Compound  Space group  System  measured  Method  Remark  Highest phonon wavenumber at q = 0 (without LO–TO splitting) [cm⁻¹]
W2Mo  P-3m1, No. 164  -  -  PET-MAD-S 1.6 (machine-learned potential)  without LO-TO splitting  202
ordered Cd0.75Zn0.25Te  P-43m, No. 215  -  -  PBEsol  without LO-TO splitting  166
Sr2SnTiO6  I4/m, No. 87  -  -  PBE  without LO-TO splitting  753
Sb6S2Se3Te4  Cm, No. 8  -  -  PET-OMat-S+D3(BJ) (machine-learned potential)  without LO-TO splitting  201
HfO2  P4_2/mnm, No. 136  same cell size and shape as VO2  unstrained HfO2 (P21/c): highest zone-centre phonon = 773 cm⁻¹ (Raman scattering)  PBE  without LO-TO splitting  1089
B20 RuGe  P213  -  -  PET-OMat-S (machine-learned potential)  without LO-TO splitting  287
sphalerite ZnTe  -  +2.25% biaxial strain parallel to (001), zero out-of-plane strain  unstrained ZnTe (zinc blende, F-43m): highest zone-centre phonon = 177 cm⁻¹ (single crystal, 300 K, off-resonance Raman)  PBEsol  without LO-TO splitting  167
CoPtAl5  Cm  -  -  MACE-MPA-0 (machine-learned potential)  without LO-TO splitting  360
Pb2ZrSnO6  P4/mmm, No. 123  -  -  SevenNet-l3i5 (machine-learned potential)  without LO-TO splitting  760
Ba3PBi  P6_3/mmc, No. 194  -  -  PBE  without LO-TO splitting  291
Al2NP  Cm, No. 8  -  -  PBEsol  without LO-TO splitting  637
HfZrSe4  I-4m2  -  -  PET-OMat-S (machine-learned potential)  without LO-TO splitting  195